Simulation summary

We ran DFT-PBE on ordered Ge0.25Si0.75C in No. 156 (P = 10 GPa) and found that its mean electron mass is 0.50 m_e.

When Ca2BiTaO6 in P21/c is calculated with DFT-PBE, the calculated smallest direct gap is 0.686 eV.

We ran HSE06@PBE on SrAs2O6 in No. 162 and found that its calculated band gap is 5.31 eV.

When Zr3Ti4N7 in Immm is calculated with DFT-PBE, the volume is 10.8 Å³/atom.

We ran RPBE on Ta3Si3C4Ge2 in No. 156 (P = 20 GPa) and found that its density of states within about 0.4 eV of the Fermi level is 0.366 states/eV per atom.

We ran DFT-PBEsol on InAl2As2Sb in No. 44 (ε_[001] = -2%, uniaxial) and found that its mean electron mass is 0.06 m_e.

When Zn5Al3 in F222 is calculated with PET-OMat-S (machine-learned potential) (remark: without LO-TO splitting), the top optical phonon is 266 cm-1.

We ran DFT-PBE on TiIrO4 in No. 65 (ε_[001] = +0.5%, uniaxial) and found that its density of states within about 0.2 eV of the Fermi level is 0.377 states/eV per atom.

When Pb2SnS3 in P-3m1 is calculated with DFT-r2SCAN, the shear modulus (Hill average) is 32.73 GPa, the Young's modulus (Hill average) is 82.57 GPa, the elastic constant C11 is 98.77 GPa, the elastic constant C12 is 30.10 GPa and the elastic constant C13 is 43.85 GPa.

We ran DFT (LDA) on Cd2ZnCl6 in No. 12 ((010) in-plane biaxial strain of +1.6%, no out-of-plane cell relaxation) (remark: doubtful) and found that its hole mass (harmonic mean over directions) is 1.681 m_e.

We ran PET-OMat-S (machine-learned potential) on Hf2TiSiO8 in I-4m2 (+2.4% uniaxial strain along [110]) and found that its volume is 11.7 Å³/atom.

When LaYGa2O6 in No. 123 (at the lattice parameters of LaYAl2O6) is calculated with DFT (LDA), the calculated smallest direct gap is 3.558 eV.

We ran MS2 on Zn2SiGeSb4 in Pc and found that its calculated band gap is 0.25 eV.

When norsethite BaMgC2O6 in No. 166 is calculated with LAK, the energy of formation is -2.41 eV/atom. When it is measured, the formation enthalpy is -2351 kJ/mol, or -2.437 eV/atom (powder, 298.15 K, temperature dependence of the solubility product).

When SnReS4 in P3m1 is calculated with rev-vdW-DF2, the density is 5.836 g/cm³, the mean distance to the nearest neighbour is 2.491 Å, the lattice constant a is 3.525 Å, the lattice constant c is 11.45 Å and the mean distance from the Re site to its 6 nearest neighbours is 2.432 Å.

When Cu15Al4 in P4/mmm (+4.5% biaxial strain in the (001) plane) is calculated with DFT-r2SCAN, the lattice constant a is 3.775 Å, the lattice constant c is 16.55 Å, the density is 7.473 g/cm³, the mean distance to the nearest neighbour is 2.498 Å, the shortest distance from Cu to its first shell of neighbours is 2.390 Å and the longest distance from Cu to its first shell of neighbours is 2.669 Å.

We ran DFT-PBE on Fe4Ni8As5 in No. 12 and found that its largest spin moment on one atom is 2.290 μB.

We ran DFT-PBE on GeZrTiO6 in No. 156 (at the lattice parameters of HfZrTiO6) and found that its mean distance to the nearest neighbour is 2.053 Å and its mean distance from the Ge site to its 8 nearest neighbours is 2.120 Å.

We ran PET-OMAD-S (machine-learned potential) on ordered Ta0.4Nb0.6As in No. 166 (remark: without LO-TO splitting) and found that its top optical phonon is 285 cm-1.

We ran DFT (LDA) on RhCu in No. 51 and found that its density of states within about 0.4 eV of the Fermi level is 1.424 states/eV per atom, its spin polarisation near the Fermi level is -1.91 % and its largest spin moment on one atom is 0.109 μB.

When NaGaTe2 in No. 122 (at the lattice parameters of AgGaTe2) is calculated with DFT-r2SCAN (remark: doubtful), the mean electron mass is 0.65 m_e.

We ran DFT-PBEsol on CuInW2O8 in No. 15 (+0.5% (001) biaxial strain) and found that its lattice constant a is 9.592 Å, its lattice constant b is 11.69 Å, its lattice constant c is 4.959 Å, its density is 8.051 g/cm³, its mean distance to the nearest neighbour is 1.899 Å and its shortest distance from Cu to its first shell of neighbours is 2.034 Å. Experiment gives CuInW2O8 (C2/c) a = 9.658, b = 11.65, c = 4.986 Å (X-ray diffraction, on the paper's own axes).

When orthorhombic MgGeN2 in Pna21 (+0.75% biaxial strain in the (001) plane) is calculated with DFT-PBEsol, the longest distance from N to its first shell of neighbours is 2.111 Å and the strain normal to the (001) plane is -0.490 %.

We ran DFT (LDA) on MgY4P4O in No. 215 and found that its volume is 20.4 Å³/atom.